Computed values

HSE run on GaAlBP₃ in P6₃mc, hexagonal finished: theoretical bandgap energy = 0.00 eV
HSE run on ZrSSe, ultrathin sheet finished: theoretical bandgap energy = 1.33 eV
mBJ run on ordered Mg₀.₅Cd₀.₅Ge₀.₅Si₀.₅O₃ in R3, rhombohedral, ε_biax = +3% in the (0001) plane finished: theoretical bandgap energy = 4.53 eV
PW91 run on LaSi₂ in P6/mmm, hexagonal, in the LaGa₂ lattice finished: theoretical bandgap energy = 0.00 eV [measured: unstrained LaSi2 (C_c): band gap = 0 eV (a metal, no gap)]
HSE06@PBE run on Zn₂HfSnO₆ in R3, rhombohedral, ε_biax = +0.8% in the (101̄0) plane finished: theoretical bandgap energy = 4.21 eV
GW (G₀W₀@LDA) run on wurtzite MgO in P6₃mc, hexagonal finished: theoretical bandgap energy = 5.95 eV [measured: MgO (phase not stated): band gap = 7.8 eV (bulk value, approximate)]
revPBE run on fluorite-type CoSi2 in Fm-3m, +1% biaxial strain in the (001) plane, other dimensions held finished: theoretical bandgap energy = 0.00 eV
PBE0@PBE run on WSTe in Pm, monoclinic, ε_biax = +2% in the (001) plane finished: theoretical bandgap energy = 1.28 eV
r²SCAN run on wurtzite GaP in P6₃mc, hexagonal finished: theoretical bandgap energy = 1.74 eV [measured: GaP (P63mc): band gap = 2.19 eV (nanostructure, film, 10 K, photoluminescence excitation)]
r²SCAN run on Ba₂MnFeO₆ in P4/mmm, tetragonal finished: theoretical bandgap energy = 0.00 eV
GGA-PBEsol run on LuNi₂B₂C in I4/mmm, tetragonal, ε_biax = +1.2% in the (110) plane finished: theoretical bandgap energy = 0.00 eV [measured: unstrained LuNi2B2C (I4/mmm): band gap = 0 eV (a metal, no gap)]
HSE06@PBE run on ordered Ge₂.₅Si₀.₅N₄ in F4̄3m, cubic, ε_biax = -2% in the (001) plane finished: theoretical bandgap energy = 2.92 eV
PBE0 run on SnSi₅ in P3m1, trigonal, ε_biax = -0.5% in the (0001) plane finished: theoretical bandgap energy = 1.42 eV
r²SCAN run on rocksalt HfN, ε_biax = +2.25% in the (001) plane finished: theoretical bandgap energy = 0.00 eV [measured: unstrained HfN (Fm-3m): band gap = 0 eV (a metal, no gap)]
HSE run on CuP₂ in P2₁/c, monoclinic, sheared by +2.25% between the [010] and [001] axes finished: theoretical bandgap energy = 1.49 eV [measured: unstrained CuP2 (P21/c): band gap = 1.55 eV (optical absorption edge at room temperature)]
GGA-PBEsol run on CaSn₃Se₂S₂ in P4/mmm, tetragonal, biaxially strained by +2% in the (001) plane, cell otherwise fixed finished: theoretical bandgap energy = 0.00 eV